Simulation summary

Calculations on TaAs (space group P-62m, hexagonal) with r2SCAN yield a calculated VBM–CBM gap of 0.00 eV.

With PBEsol, we obtain for KBiS2 (space group R-3m) a calculated VBM–CBM gap of 1.40 eV. Measurements on it find a band gap of 1.55 eV (powder, diffuse reflectance).

With r2SCAN, we obtain for SrRh2Ge2 (space group I4/mmm) a calculated VBM–CBM gap of 0.00 eV.

With PBE, we obtain for B2 RuHf (space group Pm-3m) a calculated VBM–CBM gap of 0.00 eV.